tetragonal CuCs₂BrCl₆ (I4/mmm, No. 139) (strained +1.5% in shear between [001] and [100]) was studied in CAM-B3LYP, where its theoretical direct band gap equals 4.185 eV. Within HLE16, tetragonal InAlCuAgTe₄ (I4̄, No. 82) is found to have a theoretical direct band gap of 0.806 eV. Within LDA, monoclinic AlScN₂ (C2/m, No. 12) (fixed InAlN₂ cell) is found to have a theoretical direct band gap of 1.549 eV. monoclinic C₄H₇I₂NTe₂ (Cc, No. 9) (+2.4% strain applied along the [001] axis) was studied in HSE06, where its theoretical direct band gap equals 2.803 eV, its mh* (harmonic average over directions) equals 3.479 m_e, its elastic strain energy equals 0.178 meV/atom and its uniaxial stress σ (positive in tension) equals 0.126 GPa. Within r2SCAN, orthorhombic AlScY₂N₄ (Cmmm, No. 65) is found to have a theoretical direct band gap of 0.830 eV. Within SCAN, tetragonal TaCaNO₂ (P4mm, No. 99) is found to have a theoretical direct band gap of 2.728 eV. In experiments on TaCaNO2 (orthorhombic perovskite, Pnma), the band gap is 2.4 eV (powder, diffuse reflectance). Within HSE06+D3(BJ), monoclinic C₈H₄As₂ (P2₁/c, No. 14) (remark: doubtful) is found to have a theoretical direct band gap of 1.536 eV. CaTiAs2O8 (C2/m) was studied in HSE06, where its theoretical direct band gap equals 3.855 eV and its median energy of optical excitations equals 10.61 eV. Within SCAN+rVV10, orthorhombic SnCoCuSe₄ (Imma, No. 74) (ε_biax = +3% in the (001) plane) is found to have a theoretical direct band gap of 0.445 eV. CdSnSeTe (P63mc) was studied in LC-ωPBE, where its theoretical direct band gap equals 4.630 eV. Within r2SCAN, orthorhombic Rb₃CsP₂Cl₁₀ (Pmm2, No. 25) is found to have a theoretical direct band gap of 3.370 eV. Within HSE06, monoclinic ZnPb₂O₂Cl₂ (C2/m, No. 12) (ε_biax = -1.5% in the (001) plane) is found to have a theoretical direct band gap of 3.734 eV. C3H6N8O (P21/c) (at 4 GPa) was studied in HSE06+D3(BJ), where its theoretical direct band gap equals 4.048 eV. monoclinic Al₂Tl₂SeS₃ (C2/m, No. 12) was studied in r2SCAN, where its theoretical direct band gap equals 2.566 eV. CsGaSe3 (Cc) was studied in LDA, where its theoretical direct band gap equals 1.662 eV. Measurements on CsGaSe3 (P21/c) find an optical gap of 2.17 eV (at an unstated temperature, by diffuse reflectance, on a powder). monoclinic C₈H₇NTe₂ (P2₁, No. 4) was studied in r2SCAN+D3(BJ), where its theoretical direct band gap equals 0.784 eV. Ga4Al3SbAs6 (R3m) was studied in TASK, where its theoretical direct band gap equals 0.741 eV. Within HSE06, cubic TlRhTaLi (F4̄3m, No. 216) is found to have a theoretical direct band gap of 1.806 eV and a mh* (harmonic average over directions) of 0.445 m_e. monoclinic ScSbSe₃ (P2₁/m, No. 11) (ε_biax = +1.6% in the (001) plane) was studied in HSE06+D3, where its theoretical direct band gap equals 1.540 eV, its mh* (harmonic average over directions) equals 0.618 m_e, its elastic strain energy equals 3.747 meV/atom and its direction-averaged in-plane stress σip (positive for tension) equals 1.420 GPa. Li2CdTe2 (P21/m) (at 1.5 GPa) was studied in GW (G₀W₀@HSE06), where its theoretical direct band gap equals 2.037 eV. Within LDA (VWN), rhombohedral GaYCl₆ (R3̄, No. 148) is found to have a theoretical direct band gap of 3.004 eV. orthorhombic Cd₅Zn₃Rb₂P₂As₄ (Fmm2, No. 42) was studied in r2SCAN-L, where its theoretical direct band gap equals 0.499 eV. hexagonal BaSe (P6₃mc, No. 186) was studied in PBEsol, where its theoretical direct band gap equals 2.221 eV. Experiment gives BaSe (NaCl type, Fm-3m) a smallest direct gap of 3.66 eV (single crystal, 2 K, direct gap at X point). Within HISS+SOC, TaCoSi (R-3m) is found to have a theoretical direct band gap of 0.948 eV and a mh* (harmonic average over directions) of 0.618 m_e.